DFT results

Ga₂AlNP₂ in Imm2 (at 2 GPa) was studied in r²SCAN, where its lowest optical phonon at the zone centre (negative if imaginary) equals 91.66 cm⁻¹, its mean lattice thermal conductivity at 300 K equals 35.30 W/(m K) and its mean lattice thermal conductivity at 300 K with a single isotope of each element equals 36.23 W/(m K).

Sr2PbSe3 in P-3m1 was studied in PBEsol, where its energy of formation equals -1.55 eV per atom.

Within PBEsol, ordered MgSnSe₁.₅Te₀.₅ in Cm (-2% biaxial strain in the (100) plane) (remark: without LO-TO splitting) is found to have a top optical phonon of 242 cm⁻¹.

Within WC, La₄Sc in R3̄m (at 0.5 GPa) is found to have a density of states within about 0.2 eV of the Fermi level of 1.687 states/eV per atom.

AgIn₂Sn₂ in Fmm2 was studied in HSE06, where its calculated band gap equals 0.00 eV.

nickel monoboride (NiB) in Cmcm was studied in r²SCAN, where its volume equals 7.9 Å³ per atom. Experimentally, NiB (Cmcm) has a volume of 8.02 Å³/atom (diffraction).

RbPtO6Cl in P312 (-0.5% uniaxial strain along [0001]) was studied in PBEsol, where its volume equals 14.5 Å³ per atom.

Within TASK, calcite-type cadmium carbonate (at 6 GPa) is found to have a calculated band gap of 4.97 eV.

Ca2Au2AsBi in P3m1 was studied in r²SCAN, where its bulk modulus equals 51 GPa.

CsI₂ in C2/m (+4.5% shear strain between [010] and [100]) was studied in GLLB-SC, where its calculated smallest direct gap equals 2.799 eV.

Within r²SCAN, RuW₃CN₃ in Amm2 is found to have a density of states within about 0.2 eV of the Fermi level of 0.431 states/eV per atom.

La₇In in Fm3̄m was studied in AM05, where its volume equals 32.7 Å³ per atom.

CaCuO2 in P4/mmm (-0.8% biaxial strain in the (110) plane) was studied in PBEsol, where its electron-phonon coupling constant λ equals 0.112 and its electrons' mean free path at 300 K equals 32.49 nm.

Within RPA@r2SCAN, CuGaGe in F4̄3m is found to have an energy of formation of 0.05 eV per atom.

Ga2AlSb3 in C222 was studied in HSE06, where its calculated band gap equals 1.03 eV.

TiWCoPt in Pmmm was studied in SevenNet-l3i5 (machine-learned potential) (remark: doubtful: it relaxed to a cell whose proportions differ from the given one's by over 8%), where its volume equals 14.3 Å³ per atom.